{"formula": "SnSi2Ge3", "sg": "Cc", "xc": "evGW0@PBEsol", "calculated widest DOS gap near the Fermi level E_F [eV]": 0.576, "calculated electronic gap between occupied and empty levels [eV]": 0.576}
{"formula": "ordered MoS1.75Te0.25", "sg": "P3m1", "case": "neutral Mo-site vacancy (site 3 of 4), 36-atom simulation cell", "xc": "GFN1-xTB (tight binding)", "remark": "doubtful: it relaxed to a cell whose proportions differ from the given one's by over 8%", "calculated widest DOS gap near the Fermi level E_F [eV]": 0.534, "calculated electronic gap between occupied and empty levels [eV]": 0.534}
{"formula": "In7GaSe5S3", "sg": "P3m1", "case": "neutral Se vacancy (site 2 of 5), 48-atom cell", "xc": "HSE06+D3(BJ)", "calculated widest DOS gap near the Fermi level E_F [eV]": 1.152, "calculated electronic gap between occupied and empty levels [eV]": 1.152}
{"formula": "Sc3VO6", "sg": "R-3", "case": "Zr-on-Sc substitution, doped with 16.7% zirconium", "xc": "PBEsol", "calculated widest DOS gap near the Fermi level E_F [eV]": 3.006, "calculated electronic gap between occupied and empty levels [eV]": 0.000}
{"formula": "KCrSeTe", "sg": "R3m", "case": "neutral K-site vacancy, 28-atom simulation cell", "xc": "HSE06", "remark": "doubtful: the moment doesn't fit the electron count, so bands are partly filled on this k-mesh", "calculated widest DOS gap near the Fermi level E_F [eV]": 0.997, "calculated electronic gap between occupied and empty levels [eV]": 0.000, "net μ_spin per cell [μB]": 21, "maximum atom-resolved spin moment [μB]": 3.330}
{"formula": "Sn3Ge3STe5", "sg": "P1", "case": "neutral Sn vacancy (next to 6 Te), 24-atom cell", "xc": "HSE06", "calculated widest DOS gap near the Fermi level E_F [eV]": 0.485, "calculated electronic gap between occupied and empty levels [eV]": 0.000}
{"formula": "palmierite-type Ba3Nb2O8", "case": "Sn-on-Nb substitution, 1 out of 4", "xc": "r2SCAN", "calculated widest DOS gap near the Fermi level E_F [eV]": 4.163, "calculated electronic gap between occupied and empty levels [eV]": 0.000}
{"formula": "SrNi2F6", "sg": "P-31m", "case": "Cu-on-Ni substitution, 1 out of 6", "xc": "HSE06", "remark": "doubtful", "calculated widest DOS gap near the Fermi level E_F [eV]": 4.459}
{"formula": "high-pressure δ-vanadium pentoxide", "case": "Re-on-vanadium substitution, 1 out of 8", "measured": "undoped V2O5 (orthorhombic Pmmn): optical gap = 2.11 eV (powder, 300 K, UV-vis diffuse reflectance)", "xc": "r2SCAN+D3(BJ)", "calculated widest DOS gap near the Fermi level E_F [eV]": 1.154, "calculated electronic gap between occupied and empty levels [eV]": 0.000}
{"formula": "copper niobate", "sg": "P-1", "case": "Fe-on-Cu substitution, 1 out of 4", "measured": "undoped CuNb2O6 (phase not stated): band gap = 1.9 eV", "xc": "HSE06", "remark": "not the ground state; doubtful", "calculated widest DOS gap near the Fermi level E_F [eV]": 2.271}
{"formula": "Li2PbSnS2Se2", "sg": "C2", "case": "P-on-S substitution, 1 out of 8", "xc": "HSE06", "calculated widest DOS gap near the Fermi level E_F [eV]": 1.331, "calculated electronic gap between occupied and empty levels [eV]": 0.831, "net μ_spin per cell [μB]": 1, "maximum atom-resolved spin moment [μB]": 0.443}
{"formula": "SrTaF7", "sg": "P21/m", "case": "Se substituting for F (site 3 of 5), 1 in 28", "xc": "BEEF-vdW", "calculated widest DOS gap near the Fermi level E_F [eV]": 1.839, "calculated electronic gap between occupied and empty levels [eV]": 1.094}
{"formula": "BaTeS3", "sg": "Pnma", "case": "Cs-on-Ba substitution, 1 out of 8", "xc": "r2SCAN", "calculated widest DOS gap near the Fermi level E_F [eV]": 2.149, "calculated electronic gap between occupied and empty levels [eV]": 0.000}
{"formula": "fergusonite yttrium niobate", "sg": "C2/c", "measured": "optical gap = 4.4 eV (luminescence excitation spectrum)", "xc": "HSE06", "calculated widest DOS gap near the Fermi level E_F [eV]": 5.216, "calculated electronic gap between occupied and empty levels [eV]": 5.216}
{"formula": "wolframite nickel tungstate", "measured": "band gap = 3.0 eV (monoclinic wolframite, powder, 300 K, optical absorption), ordered moment = 2.25 μB (single crystal, for Ni, single-crystal neutron diffraction)", "xc": "HSEsol", "remark": "not the ground state", "calculated widest DOS gap near the Fermi level E_F [eV]": 3.345, "calculated electronic gap between occupied and empty levels [eV]": 3.345, "maximum atom-resolved spin moment [μB]": 1.739}
{"formula": "KNaPdS2", "sg": "Cmc21", "case": "neutral Na vacancy, 50-atom cell", "xc": "PBEsol", "calculated widest DOS gap near the Fermi level E_F [eV]": 1.115, "calculated electronic gap between occupied and empty levels [eV]": 0.000}
{"formula": "tetragonal strontium titanate", "sg": "I4/mcm", "case": "Ge-on-Ti substitution, 1 out of 8", "measured": "undoped SrTiO3 (perovskite, I4/mcm): band gap = 3.22 eV (single crystal, 8 K, photoluminescence)", "xc": "PBEsol", "calculated widest DOS gap near the Fermi level E_F [eV]": 2.030, "calculated electronic gap between occupied and empty levels [eV]": 2.030}
{"formula": "Ga2AlN3", "sg": "P3m1", "measured": "Ga2AlN3 (alloy, P63mc): band gap = 4.09 eV (film, photoluminescence peak)", "xc": "HSEsol", "calculated widest DOS gap near the Fermi level E_F [eV]": 3.699, "calculated electronic gap between occupied and empty levels [eV]": 3.699}
{"formula": "SrYAgSTe2", "sg": "Cmcm", "case": "neutral Y vacancy, 36-atom cell", "xc": "PBEsol", "remark": "doubtful: the cell, or its vacuum, may be too small for this result", "calculated widest DOS gap near the Fermi level E_F [eV]": 0.686}
{"formula": "Ba2Sc2O5", "sg": "P4/mmm", "case": "Y-on-Ba substitution (8-fold site), 1 out of 8", "xc": "PBEsol", "calculated widest DOS gap near the Fermi level E_F [eV]": 1.710, "calculated electronic gap between occupied and empty levels [eV]": 0.000}
{"formula": "ZnPS3", "case": "neutral S-site vacancy (site 2 of 3) in a sheet, 30-atom simulation cell", "xc": "HISS", "calculated widest DOS gap near the Fermi level E_F [eV]": 4.073, "calculated electronic gap between occupied and empty levels [eV]": 4.073}
{"formula": "lithium sulfate", "sg": "Cmcm", "case": "neutral antisite Li on the S sublattice, 42-atom simulation cell", "xc": "HISS", "calculated widest DOS gap near the Fermi level E_F [eV]": 3.237, "calculated electronic gap between occupied and empty levels [eV]": 2.980, "net μ_spin per cell [μB]": 5, "maximum atom-resolved spin moment [μB]": 1.312}
{"formula": "Na2In2GeSe6", "sg": "Cc", "case": "Al substituting for Ge, 1 in 4", "measured": "undoped Na2In2GeSe6 (monoclinic, Cc): band gap = 2.47 eV", "xc": "DD-RSH-CAM", "calculated widest DOS gap near the Fermi level E_F [eV]": 1.602, "net μ_spin per cell [μB]": 1, "maximum atom-resolved spin moment [μB]": 0.295}
{"formula": "ordered In0.4Al0.6As0.8Sb0.2", "sg": "I-4m2", "case": "Sn-on-As substitution (site 2 of 2), 1 out of 12", "xc": "HSE06", "calculated widest DOS gap near the Fermi level E_F [eV]": 0.948, "calculated electronic gap between occupied and empty levels [eV]": 0.000}